DFT results

With optB86b-vdW, we obtain for tetragonal MgZr2N3Cl in P4/mmm, No. 123 a volume per atom of 13.7 Å3/atom.
Calculations on La2ScAlO6 in R-3 with LDA yield a volume per atom of 11.6 Å3/atom.
Calculations on orthorhombic ordered Hf1.5Zr0.5N in Amm2, No. 38 (at 10 gigapascals) with PET-OMat-S (machine-learned potential) yield a volume per atom of 14.9 Å3/atom.
Calculations on Ti4AlN3 in P63/mmc with PBEsol yield a volume per atom of 11.1 Å3/atom. As measured, it has a volume of 11.33 Å³/atom (diffraction).
Calculations on rhombohedral NiAg in R-3m, No. 166 ((11-20)-plane biaxial strain: +3%) with PBE yield a volume per atom of 14.9 Å3/atom.
With PET-OMat-S (machine-learned potential), we obtain for eta-Cu2In in P63/mmc (at 5 GPa) a volume per atom of 14.7 Å3/atom.
With LDA, we obtain for tetragonal Nb2W2Mo in I4/mmm, No. 139 ((001)-plane biaxial strain: +1.5%) a volume per atom of 16.3 Å3/atom.
With PBE, we obtain for tetragonal PtAgIn4 in P4/mmm, No. 123 a volume per atom of 24.3 Å3/atom.
With PBEsol, we obtain for tetragonal ZrVC2 in P4/mmm, No. 123 a volume per atom of 10.8 Å3/atom.
Calculations on monoclinic CuBSe2 in Cm, No. 8 (at 5 gigapascals) with PBEsol yield a volume per atom of 16.4 Å3/atom.
Calculations on monoclinic ordered Mg0.4Zn0.6O in Cm, No. 8 (under uniaxial strain of +0.5% in the [100] direction) with LDA yield a volume per atom of 11.5 Å3/atom.
Calculations on rock salt GaP in Fm-3m, No. 225 with PBEsol yield a volume per atom of 16.4 Å3/atom. In the lab, GaP (F-43m) shows a volume of 20.24 Å³/atom (diffraction).